Computed values

YInAlN₃ [P3m1, No. 156], -3% biaxial strain parallel to (0001) by PBEsol → electron effective mass 0.42 m_e
NaPb₂O₆I [Fm3̄m, No. 225] by PBE → volume 14.2 Å³/atom
YScO₃ [P6₃/mmc, No. 194], biaxially strained by +3% in the (0001) plane, cell otherwise fixed by PBE (remark: doubtful) → hole mass (harmonic mean over directions) 1.420 m_e
CoPtCu [P3m1, No. 156], biaxially strained by +1.6% in the (0001) plane, cell otherwise fixed by LAK → magnetic moment 0.76 μB/atom
HfZr₂TiO₈ [I4̄, No. 82] by PBEsol (remark: doubtful) → electron effective mass 2.73 m_e
Ba₂ZrTiO₆ [P4/mmm, No. 123], +2% biaxial strain parallel to (001) by rigid-ion Morse (force field) → energy relative to the unstrained cell 10.72 meV/atom, mean in-plane stress, positive in tension 5.979 GPa
Hf₄AlN₃ [P6₃/mmc, No. 194] by SevenNet-l3i5 (machine-learned potential) → bulk modulus 175 GPa
Mg₃Zn₂O₅ [I4/mmm, No. 139], external pressure of 10 GPa by PBE → lattice constant a 2.973 Å, lattice constant c 21.03 Å, density 5.069 g/cm³, mean distance to the nearest neighbour 2.085 Å, shortest distance from Zn to its first shell of neighbours 2.102 Å, longest distance from Zn to its first shell of neighbours 2.138 Å
HfTeF₂ [P4/mmm, No. 123], -1% biaxial strain parallel to (001) by PET-MAD-S 1.6 (machine-learned potential) → lowest optical phonon at the zone centre (negative if imaginary) 25.34 cm⁻¹
δ-TaN by PBE → volume 10.8 Å³/atom [lab value: TaN (P6/mmm): volume = 11.31 Å³/atom (diffraction)]
TiO₂ [P4₂nm, No. 102] by PBE → density 4.131 g/cm³, lattice constant a 4.648 Å, lattice constant c 2.972 Å, mean distance from the Ti site to its 6 nearest neighbours 1.977 Å [lab value: TiO2 (phase not stated): density = 4.26 g/cm³]
Al₅B₂P₇ [Imm2, No. 44], -1.5% biaxial strain parallel to (001) by PET-OMat-S+D3(BJ) (machine-learned potential) → energy relative to the unstrained cell 4.261 meV/atom, mean in-plane stress, positive in tension -2.652 GPa
D022 TiAl₃, external pressure of 3 GPa by PBEsol → resistivity times mean free path, ρλ (in the basal plane) 13.88 10⁻¹⁶ Ω m², resistivity times mean free path, ρλ (along c) 14.85 10⁻¹⁶ Ω m²
RhPtO₄ [Pmmm, No. 47] by SevenNet-0 (machine-learned potential) (remark: without LO-TO splitting) → highest zone-center phonon 692 cm-1
LaNi₃Pb₂ [P6/mmm, No. 191] by PBE → lattice constant a 5.852 Å, lattice constant c 4.110 Å, density 9.938 g/cm³, mean distance to the nearest neighbour 2.780 Å, shortest distance from Pb to its first shell of neighbours 2.660 Å, longest distance from Pb to its first shell of neighbours 2.660 Å
SnAsO₃ [Fm3̄m, No. 225] by PBEsol → computed smallest direct gap 0.949 eV
TaW₆ [Fmmm, No. 69], +1% biaxial strain parallel to (010) by PBE → lattice constant a 3.228 Å, lattice constant b 4.491 Å, lattice constant c 31.95 Å, density 18.41 g/cm³, mean distance to the nearest neighbour 2.765 Å, shortest distance from Ta to its first shell of neighbours 2.765 Å
MgGe₂ZrO₅ [P3m1, No. 156] by LDA → computed band gap 0.93 eV
LiV4Fe3O12 [R-3] by PBE+U → magnetic moment 0.75 μB/atom
CdMnCl₄, nanosheet, in-plane uniaxial ε = -1%, ⊥ shortest lattice translation by PBEsol → magnetic moment 0.83 μB/atom
Ge₂Sn₃Si₃ [R3m, No. 160], external pressure of 1.5 GPa by PBEsol → lattice constant a 4.155 Å, lattice constant c 40.68 Å, density 4.796 g/cm³, mean distance to the nearest neighbour 2.495 Å, shortest distance from Sn to its first shell of neighbours 2.558 Å, longest distance from Sn to its first shell of neighbours 2.634 Å
KCuVN₂ [P4̄m2, No. 115], -1.5% biaxial strain parallel to (001) by r2SCAN → density of states within about 0.2 eV of the Fermi level 0.243 states/eV per atom
Pb₂SSe [P4/mmm, No. 123], +1% [001] uniaxial strain by HSE06@PBE → computed smallest direct gap 0.489 eV [lab value: unstrained PbS0.5Se0.5 (alloy, Fm-3m): band gap = 0.33 eV (300 K)]
TiW [Pm3̄m, No. 221], +0.5% biaxial strain parallel to (001) by PET-OMAD-S (machine-learned potential) → energy relative to the unstrained cell 0.303 meV/atom, mean in-plane stress, positive in tension 0.579 GPa
TiSiN₂O [Cc, No. 9], external pressure of 8 GPa by vdW-DF-C09 → electron effective mass 1.62 m_e
Re₂S₃Se [P3m1, No. 156] by optB88-vdW → volume 18.7 Å³/atom
SrCa₃Zn₂N₄ [Amm2, No. 38], +0.75% biaxial strain parallel to (001) by PBEsol → hole mass (harmonic mean over directions) 0.761 m_e, energy relative to the unstrained cell 0.816 meV/atom, mean in-plane stress, positive in tension 1.164 GPa
TaV5N6 [P-6m2] by vdW-DF-cx → density of states within about 0.4 eV of the Fermi level 0.178 states/eV per atom
InGa₇P₈ [P3m1, No. 156], +1% biaxial strain parallel to (0001) by GFN1-xTB (tight binding) → volume 23.1 Å³/atom
W₃Re [Immm, No. 71], +3% [001] uniaxial strain by PBEsol → lowest optical phonon at the zone centre (negative if imaginary) 100.0 cm⁻¹
B19 TiPd by r2SCAN → volume 15.5 Å³/atom [lab value: TiPd (Pm-3m): volume = 16.08 Å³/atom (diffraction)]
SnSi₂C₃ [I4̄m2, No. 119], -2.4% biaxial strain parallel to (001) by SCAN → energy relative to the unstrained cell 16.90 meV/atom, mean in-plane stress, positive in tension -9.642 GPa